Calculated properties

PET-OMat-S (machine-learned potential) gives tetragonal Ti-Ta-Ni-Au compound TiTaNiAu (P4mm, No. 99) a mean atomic volume of 15.7 A^3/atom.
r2SCAN meta-GGA gives neutral V<sub>Ca</sub> (site 2 of 3) in monoclinic Ca<sub>5</sub>As<sub>4</sub>P<sub>4</sub> (C2/m, No. 12) (26-atom cell) a net spin magnetic moment per cell of 2 Bohr magnetons and a maximum spin magnetic moment on a single atom of 0.206 Bohr magnetons.
DFT-LDA predicts that the (110) surface of Pb2CdSeTe2 (C2/m) (12.5 Å film) has an electron affinity (EA) of 4.08 eV.
HSE06 hybrid DFT predicts that the (100) surface of tetragonal lanthanum palladium telluride (LaPd<sub>6</sub>Te<sub>2</sub>) (I4mm, No. 107) (8.2 Å film) has an electronic density of states near the Fermi level (within about 0.2 eV) of 0.432 states/eV per atom.
DFT (PBEsol) predicts that tetragonal Pd<sub>2</sub>CaGeSi (I4mm, No. 107) has an electronic density of states near the Fermi level (within about 0.2 eV) of 0.519 states/eV per atom, a G<sub>VRH</sub> of 36.29 GPa, an isotropic Young's modulus in the Voigt–Reuss–Hill (VRH) scheme of 97.85 GPa, a second-order elastic constant C<sub>11</sub> of 153.9 GPa, a second-order elastic constant C<sub>12</sub> of 62.10 GPa and a second-order elastic constant C<sub>13</sub> of 93.85 GPa.
HLE16 predicts that hexagonal perovskite Ru<sub>2</sub>LaBa<sub>3</sub>O<sub>9</sub> has a maximum spin magnetic moment on a single atom of 1.886 Bohr magnetons. Experimentally, it has an ordered moment of 1.4 μB (6-layer polytype, for Ru, 1.6 K, neutron powder diffraction).
PET-OMat-S (machine-learned potential) gives Sc<sub>Nb</sub> in cubic Nb-Ir compound NbIr<sub>3</sub> (Pm-3m, No. 221) (1 in 8) a substitutional energy of -0.61 eV.
PBEsol+D3(BJ) predicts that Ag<sub>Au</sub> in tetragonal barium gold zinc germanide (BaAuZn<sub>2</sub>Ge) (I4mm, No. 107) (1 in 5) (remark: doubtful: it includes the strain energy of another functional's geometry) has a substitutional energy of 0.79 eV.
vdW-DF-cx gives Bi substituting for Te (site 3 of 3) in 1T'-TaTe2 (C2/m) (1 in 18) an electronic density of states near the Fermi level (within about 0.4 eV) of 0.443 states/eV per atom.
HSE12 predicts that a sheet of hexagonal BiSeBr (P6<sub>3</sub>mc, No. 186) (4 layers) (remark: doubtful) has an IP of 7.18 eV.
PET-OMat-S (machine-learned potential) predicts that monoclinic CrMo<sub>2</sub>Nb<sub>3</sub>C<sub>5</sub>N (Cm, No. 8) (remark: not the ground state) has a G<sub>VRH</sub> of 146.0 GPa, an isotropic Young's modulus in the Voigt–Reuss–Hill (VRH) scheme of 369.8 GPa, an ω<sub>max</sub>(Γ) of the simulation cell of 673.8 1/cm, a mixing enthalpy with respect to C2/m Nb<sub>3</sub>Mo<sub>2</sub>CrN<sub>6</sub> and C2/m Nb<sub>3</sub>Mo<sub>2</sub>CrC<sub>6</sub> of -3.483 meV/atom, a ν<sub>H</sub> of 0.266 and a speed of sound (longitudinal, polycrystalline) of 7.755 km s⁻¹.
HSE06 hybrid DFT gives ScRhZn4 (F-43m) a calculated widest band gap in the vicinity of the Fermi level of 0.564 eV and a calculated energy gap between occupied and unoccupied states of 0.564 eV.
vdW-DF2 predicts that the (100) orthorhombic Cd<sub>5</sub>Se<sub>2</sub>Te<sub>3</sub> surface (Imm2, No. 44) (9.0 Å film) (remark: doubtful: it includes the strain energy of another functional's geometry) has an E<sub>surf</sub> of 0.28 J/m2.
r2SCAN meta-GGA predicts that ScFeGe (I4/mmm) (remark: doubtful: it relaxed to a cell whose proportions differ from the given one's by over 8%) has an electronic density of states near the Fermi level (within about 0.4 eV) of 0.730 states/eV per atom, a spin polarisation near the Fermi level of -25.57 % and a maximum spin magnetic moment on a single atom of 2.789 Bohr magnetons. As measured, ScFeGe (P-62m) has an ordered moment of 0.53 μB (for Fe, at 4 K, by neutron diffraction, on a single crystal).
rMS-RPBEl predicts that a sheet of GeS (remark: doubtful) has an IP of 6.49 eV.
MS-B86bl gives the (11-20) hexagonal Y<sub>2</sub>PTe surface (P6<sub>3</sub>/mmc, No. 194) (10.1 Å film) an electronic density of states near the Fermi level (within about 0.2 eV) of 0.306 states/eV per atom.
HSE06 hybrid DFT gives Mg2Sc3Ag (P4/mmm) a B<sub>0</sub> of 60 GPa.
HSE06 hybrid DFT predicts that the (010) surface of orthorhombic silver nickel gallium fluoride (AgNi<sub>2</sub>GaF<sub>8</sub>) (Cmmm, No. 65) (10.1 Å film) has an average nearest-neighbor distance ⟨d<sub>NN</sub>⟩ of 1.953 angstrom, a film thickness t from the outermost nuclear positions of 9.470 angstrom and a shortest interatomic distance of 1.833 angstrom.
PBEsol+D3(BJ) gives the (100) surface of tetragonal calcium gold silicide (CaAu<sub>2</sub>Si<sub>2</sub>) (I4/mmm, No. 139) (12.9 Å film) an electronic density of states near the Fermi level (within about 0.2 eV) of 0.380 states/eV per atom.
MACE-MPA-0 (machine-learned potential) predicts that the (010) surface of Nb4Ni (Fmmm) (8.6 Å film) has an E<sub>surf</sub> of 2.00 J/m2.
DFT-LDA gives neutral V<sub>N</sub> (site 2 of 8) in monoclinic In<sub>2</sub>Zn<sub>3</sub>Ge<sub>3</sub>N<sub>8</sub> (Pm, No. 6) (32-atom cell) (remark: doubtful) a net spin magnetic moment per cell of 0.176 Bohr magnetons and a maximum spin magnetic moment on a single atom of 0.036 Bohr magnetons.
HSE06 hybrid DFT gives monoclinic lanthanum arsenide (LaAs<sub>2</sub>) (P2<sub>1</sub>/c, No. 14) an a of 4.229 angstrom, a b-axis lattice constant of 6.960 angstrom, a c-axis length of 10.69 angstrom, a crystallographic density D<sub>x</sub> of 6.362 g cm⁻³, an average nearest-neighbor distance ⟨d<sub>NN</sub>⟩ of 2.664 angstrom and an angle between the a and c axes of the conventional cell of 106.6 °. Experiment gives LaAs2 (high-temperature LaAs2 type (above 750 C), C2/c) a density of 6.389 g/cm³ (B2/b setting, gamma = 135.16 deg, X-ray diffraction).
HSE12s predicts that the (100) surface of SrIrCoB2 (I-4m2) (3.7 Å film) (remark: doubtful) has an electronic density of states near the Fermi level (within about 0.2 eV) of 0.443 states/eV per atom.
HSE06 hybrid DFT gives the (11-20) surface of LaNbSi3 (P63/mmc) (6.2 Å film) (remark: doubtful: it includes the strain energy of another functional's geometry) an E<sub>surf</sub> of 1.70 J/m2.